Calculated properties

NbCrN [P4/nmm] / PET-MAD-S 1.6 (machine-learned potential) / volume per atom: 11.2 Å^3/atom [experiment: volume = 11.36 Å³/atom (diffraction)]
TaMoCN [R3m] / DFT-LDA / electronic DOS in a window of about ±0.2 eV centered on the Fermi energy: 0.351 states/eV per atom / average v<sub>F</sub>: 5.739 10⁵ m/s
monoclinic LiBO<sub>2</sub>, -1.5% [001] uniaxial strain / revTPSS / volume per atom: 9.1 Å^3/atom [experiment: unstrained LiBO2 (P21/c): volume = 9.26 Å³/atom (diffraction)]
OsPAs [Pmn2<sub>1</sub>] / r²SCAN (remark: doubtful: it includes the strain energy of another functional's geometry) / formation enthalpy: -0.44 eV atom⁻¹
AgInBr2 [P-3m1], +4.5% biaxial strain in the (0001) plane, other dimensions held / MACE-MPA-0 (machine-learned potential) / strain energy: 18.13 meV per atom / mean in-plane stress σ<sub>∥</sub> (positive = tensile): 1.946 GPa
YVO3 [Pm-3m] / r²SCAN (remark: doubtful) / net magnetization: 0.40 Bohr magnetons per atom
Cd2HgS3 [P3m1] / Stillinger-Weber (force field) / minimum optical phonon frequency ω<sub>min</sub> at the Γ point (imaginary modes negative): 60.47 cm-1
ilmenite-type ZnTiO3 [R-3] / GGA-PBE / volume per atom: 10.7 Å^3/atom
HfTiSe4 [P-3m1], +2% uniaxial strain along [11-20] / r2SCAN+D3(BJ) / mean ε<sub>trans</sub>: -0.412 %
AsCu<sub>3</sub> [Pm-3m] / GGA-PBE / volume per atom: 13.3 Å^3/atom [experiment: AsCu3 (P-3c1): volume = 13.48 Å³/atom (diffraction)]
TaVS<sub>5</sub> [Pmm2], shear strain of +1.5% between the [100] and [010] directions / optB88-vdW / electronic DOS in a window of about ±0.2 eV centered on the Fermi energy: 0.282 states/eV per atom / strain energy: 0.372 meV per atom / shear stress: 0.324 GPa
TiPb<sub>2</sub>NbO<sub>6</sub> [Pmm2] / MACE-MPA-0 (machine-learned potential) / Voigt–Reuss–Hill shear modulus: 38.26 GPa / Young's modulus E in the Hill approximation: 98.27 GPa / ν<sub>H</sub>: 0.284 / polycrystalline P-wave velocity: 4.009 km s⁻¹ / v<sub>t</sub> (polycrystal): 2.200 km s⁻¹ / Debye characteristic temperature from elastic data: 305.3 K
Ba<sub>2</sub>AgAuBi<sub>2</sub> [P-6m2], -1% [0001] uniaxial strain / PET-OMat-S (machine-learned potential) / strain energy: 0.327 meV per atom / uniaxial stress (+ tensile, − compressive): -0.307 GPa
ordered Mg<sub>0.5</sub>Zn<sub>0.5</sub>O [Cm], Cm configuration, 56% heteroatomic pairs / TPSS (remark: doubtful: it includes the strain energy of another functional's geometry) / formation enthalpy: -2.07 eV atom⁻¹
InBiGaAlSb<sub>4</sub> [Aem2], ε<sub>biax</sub> = -1% in the (100) plane / r²SCAN / computed E<sub>gap</sub>: 0.00 eV
Ge<sub>2</sub>SiCN<sub>4</sub>O<sub>2</sub> [P1] / GGA-PBEsol / cell length a: 4.727 Å / b: 5.120 Å / lattice parameter c: 5.120 Å / calculated density: 4.111 g/cm^3 / average nearest-neighbour interatomic distance: 1.578 Å / shortest bond length from C to its first coordination sphere: 1.427 Å
ordered Hg<sub>0.5</sub>Cd<sub>0.5</sub>Se<sub>0.5</sub>Te<sub>0.5</sub> [Pmm2] / PET-MAD-S 1.6 (machine-learned potential) / volume per atom: 32.3 Å^3/atom
SrTaSbO6 [F-43m] / HSE06@PBE / computed minimum direct band gap: 4.931 eV
NbW<sub>2</sub>S<sub>6</sub>, 2D slab, uniaxial strain of +2.4% parallel to the shortest primitive vector / MS2 / electronic DOS in a window of about ±0.2 eV centered on the Fermi energy: 0.290 states/eV per atom
ordered Cd<sub>0.5</sub>Zn<sub>0.5</sub>S [P3m1], +1% [0001] uniaxial strain / Stillinger-Weber (force field) / strain energy: 0.721 meV per atom / uniaxial stress (+ tensile, − compressive): 1.026 GPa
La<sub>2</sub>ScGaO<sub>6</sub> [Fm-3m] / GGA-PBE / computed E<sub>gap</sub>: 3.14 eV
HgSnS<sub>2</sub>, 2D slab / PET-MAD-S 1.6 (machine-learned potential) / formation enthalpy: -0.20 eV atom⁻¹
CoNiO<sub>2</sub> [P2/m], ε<sub>biax</sub> = +1.6% in the (100) plane / GGA-PBE / cell length a: 2.984 Å / b: 2.942 Å / lattice parameter c: 4.321 Å / calculated density: 6.550 g/cm^3 / average nearest-neighbour interatomic distance: 2.095 Å / shortest bond length from Co to its first coordination sphere: 2.095 Å
InBi [F-43m], +3% biaxial strain in the (110) plane, other dimensions held / GGA-PBEsol / mean in-plane stress σ<sub>∥</sub> (positive = tensile): 2.161 GPa